We ran PBEsol on chromium incorporated on the tungsten sublattice (Cr_W) in tetragonal WSi2 (1 in 9) and found that its lattice constant a is 3.191 Å, its lattice constant c is 7.787 Å, its mean distance from the doped site to its 10 nearest neighbours is 2.567 Å and its change in volume per atom is -1.214 %.

In the lab, ScLaO3 (Pnma) shows a volume of 13.31 Å³/atom (diffraction). We ran MACE-MPA-0+D3(BJ) (machine-learned potential) on orthorhombic ScLaO3 and found that its volume is 13.3 Å³ per atom.

When the titanium molybdenum germanide TiMoGe2 (space group P-6m2, no. 187) is calculated with PBE, the volume is 16.1 Å³ per atom.

When a freestanding sheet of MoSeTe (space group Cm, no. 8) (1 layer) is calculated with LDA (remark: doubtful), the electron affinity is 4.45 eV.